Ti2PbSrO6 (space group P4/mmm, #123) by SCAN -> V/N 12.0 Å³/atom
tellurium-I by PBE+D3(BJ) -> bulk elastic modulus 37 GPa [experiment: bulk modulus = 23 GPa (measurement temperature between 1 and 300 K)]
Ni2PtCo (space group P2/m, #10) by SevenNet-0 (machine-learned potential) (remark: without LO-TO splitting) -> ω_max(Γ) 262 cm^-1
HgCdSSe (space group P3m1, #156), +1% isotropic strain within the (0001) plane by Stillinger-Weber (force field) -> lowest zone-center optical phonon frequency (negative if imaginary) 67.66 cm^-1
MoTe4Br (space group P-1), at 1 GPa by r²SCAN+D3(BJ) -> longest Br–X distance (X = first-shell neighbor) 3.165 angstrom, volumetric change -3.861 %
TaSbCl (space group P3m1, #156), at a pressure of 2 GPa by PBE+D3(BJ) -> V/N 20.7 Å³/atom
In3AlP2Bi2 (space group R3m, #160) by PBEsol -> bulk elastic modulus 48 GPa
body-centered cubic arsenic by AM05 -> V/N 17.9 Å³/atom [experiment: As (R-3m): volume = 21.33 Å³/atom (78 K, diffraction)]